Simulation summary

When monoclinic C2Cl4S2 (space group P2_1/c, No. 14) (external pressure of 3 GPa) is calculated with PET-OMat-S+D3(BJ) (machine-learned potential) (remark: without LO-TO splitting), the maximum zone-center phonon frequency (no LO-TO splitting) is 830 cm-1. We ran PET-OMat-S (machine-learned potential) on tetragonal Nb2TiCN2 (space group I4/mmm, No. 139) (remark: without LO-TO splitting) and found that its maximum zone-center phonon frequency (no LO-TO splitting) is 732 cm-1. When orthorhombic Al2S2Se (space group Imm2, No. 44) is calculated with BEEF-vdW (remark: without LO-TO splitting), the maximum zone-center phonon frequency (no LO-TO splitting) is 430 cm-1. When orthorhombic TaMoAsP (space group Imm2, No. 44) is calculated with PET-OMat-S (machine-learned potential) (remark: without LO-TO splitting), the maximum zone-center phonon frequency (no LO-TO splitting) is 367 cm-1. We ran DFT-PBEsol on tetragonal AgAu2AsS4 (space group I-42m, No. 121) (remark: without LO-TO splitting) and found that its maximum zone-center phonon frequency (no LO-TO splitting) is 300 cm-1. We ran PET-OMAD-S (machine-learned potential) on orthorhombic MgZr3N (space group Pmmm, No. 47) (biaxial ε_∥ = -3.6%, (100) plane) (remark: without LO-TO splitting) and found that its maximum zone-center phonon frequency (no LO-TO splitting) is 628 cm-1. When C54 TiSi2 (space group Fddd, No. 70) ((001) plane strained biaxially by -3.6%, remaining dimensions unchanged) is calculated with MACE-MPA-0 (machine-learned potential) (remark: without LO-TO splitting), the maximum zone-center phonon frequency (no LO-TO splitting) is 459 cm-1. When orthorhombic Si3C (space group Imm2, No. 44) (biaxial ε_∥ = -3%, (001) plane) is calculated with Tersoff (force field) (remark: without LO-TO splitting), the maximum zone-center phonon frequency (no LO-TO splitting) is 1401 cm-1. We ran DFT-PBEsol on tetragonal ordered Cs0.5Na0.5MgSb0.25As0.75 (space group I4mm, No. 107) (biaxial ε_∥ = -1.2%, (001) plane) (remark: without LO-TO splitting) and found that its maximum zone-center phonon frequency (no LO-TO splitting) is 336 cm-1. When Al2SSe2 (space group Imm2) is calculated with PET-MAD-S 1.6+D3(BJ) (machine-learned potential) (remark: without LO-TO splitting), the maximum zone-center phonon frequency (no LO-TO splitting) is 495 cm-1. When CdZn4Se2Te3 (space group R3m) (+2% uniaxial strain along [1-100], other dimensions held) is calculated with DFT-r2SCAN (remark: without LO-TO splitting), the maximum zone-center phonon frequency (no LO-TO splitting) is 220 cm-1. When KHS (space group P21/m) is calculated with DFT-PBEsol (remark: without LO-TO splitting), the maximum zone-center phonon frequency (no LO-TO splitting) is 2551 cm-1. We ran HSE12s on trigonal Ba3Bi2 (space group P-3m1, No. 164) (remark: without LO-TO splitting) and found that its maximum zone-center phonon frequency (no LO-TO splitting) is 95 cm-1. We ran PET-MAD-S 1.6 (machine-learned potential) on tetragonal ordered MgS0.5Se0.25Te0.25 (space group P4mm, No. 99) (remark: without LO-TO splitting) and found that its maximum zone-center phonon frequency (no LO-TO splitting) is 333 cm-1. When AlB2-type ScZn2 is calculated with DFT-PBEsol (remark: without LO-TO splitting), the maximum zone-center phonon frequency (no LO-TO splitting) is 226 cm-1. We ran PET-OMAD-S (machine-learned potential) on trigonal Sc2O2Se (space group P-3m1, No. 164) (remark: without LO-TO splitting) and found that its maximum zone-center phonon frequency (no LO-TO splitting) is 486 cm-1. When cubic AlNbO4 (space group F-43m, No. 216) is calculated with PET-MAD-S 1.6 (machine-learned potential) (remark: without LO-TO splitting), the maximum zone-center phonon frequency (no LO-TO splitting) is 1025 cm-1. We ran DFT-r2SCAN on tetragonal CsMgH2F (space group P4/mmm, No. 123) (remark: without LO-TO splitting) and found that its maximum zone-center phonon frequency (no LO-TO splitting) is 887 cm-1. When rhombohedral Bi2Se3 (space group R-3m, No. 166) (-1.5% [0001] uniaxial strain) is calculated with rVV10 (remark: without LO-TO splitting), the maximum zone-center phonon frequency (no LO-TO splitting) is 169 cm-1. Experiment gives unstrained Bi2Se3 (rhombohedral tetradymite, R-3m) a highest zone-centre phonon of 178.2 cm⁻¹ (single crystal, 10 K, Raman scattering). When orthorhombic Cu2ZnZrS2Te2 (space group Fmm2, No. 42) (external pressure of 4 GPa) is calculated with DFT-r2SCAN (remark: without LO-TO splitting), the maximum zone-center phonon frequency (no LO-TO splitting) is 417 cm-1. When β-Sn (biaxial ε_∥ = +0.8%, (100) plane) is calculated with DFT-r2SCAN (remark: without LO-TO splitting), the maximum zone-center phonon frequency (no LO-TO splitting) is 126 cm-1. Measurements on Sn (β-Sn, I41/amd) find a highest zone-centre phonon of 126.6 cm⁻¹ (Γ5 mode, zero-pressure value of fit to pressure data, Raman spectroscopy). We ran MACE-MPA-0 (machine-learned potential) on orthorhombic ordered In0.4Ga0.6P0.4As0.6 (space group Imm2, No. 44) (remark: without LO-TO splitting) and found that its maximum zone-center phonon frequency (no LO-TO splitting) is 332 cm-1. When rhombohedral NaGdSe2 (space group R-3m, No. 166) (biaxial ε_∥ = -2.4%, (0001) plane) is calculated with DFT-r2SCAN (remark: without LO-TO splitting), the maximum zone-center phonon frequency (no LO-TO splitting) is 194 cm-1. We ran PET-OMat-S (machine-learned potential) on tetragonal Mg4PdTl (space group I422, No. 97) (remark: without LO-TO splitting) and found that its maximum zone-center phonon frequency (no LO-TO splitting) is 243 cm-1. We ran DFT-r2SCAN on tetragonal ordered In0.5Al0.5Sb (space group P-4m2, No. 115) (biaxial ε_∥ = -0.8%, (001) plane) (remark: without LO-TO splitting) and found that its maximum zone-center phonon frequency (no LO-TO splitting) is 327 cm-1. We ran PET-OMat-S (machine-learned potential) on orthorhombic TaVIr2O8 (space group Immm, No. 71) (biaxial ε_∥ = +1%, (001) plane) (remark: without LO-TO splitting) and found that its maximum zone-center phonon frequency (no LO-TO splitting) is 782 cm-1. We ran HSE06+D3 on S (space group Cmme) (at 8 GPa) (remark: without LO-TO splitting) and found that its maximum zone-center phonon frequency (no LO-TO splitting) is 797 cm-1. In experiments on S (orthorhombic S8, Fddd) at ambient pressure, the highest zone-centre phonon is 470 cm⁻¹ (powder, Raman). We ran DFT-PBEsol on mohite (Cu2SnS3) (+1% [001] uniaxial strain) (remark: without LO-TO splitting) and found that its maximum zone-center phonon frequency (no LO-TO splitting) is 345 cm-1. When monoclinic ordered In0.5Ga0.5S (space group P2_1/m, No. 11) (biaxial ε_∥ = +0.8%, (010) plane) is calculated with DFT-HSE06 (remark: without LO-TO splitting), the maximum zone-center phonon frequency (no LO-TO splitting) is 428 cm-1. We ran vdW-DF-cx on tetragonal Ag2CdI4 (space group I-42m, No. 121) (biaxial ε_∥ = -1.2%, (100) plane) (remark: without LO-TO splitting) and found that its maximum zone-center phonon frequency (no LO-TO splitting) is 153 cm-1. When Mo (space group P6/mmm) is calculated with EAM (force field) (remark: doubtful: it relaxed to a cell whose proportions differ from the given one's by over 8%; without LO-TO splitting), the maximum zone-center phonon frequency (no LO-TO splitting) is 228 cm-1. We ran DFT-r2SCAN on cubic TaIrSi (space group F-43m, No. 216) (remark: without LO-TO splitting) and found that its maximum zone-center phonon frequency (no LO-TO splitting) is 288 cm-1.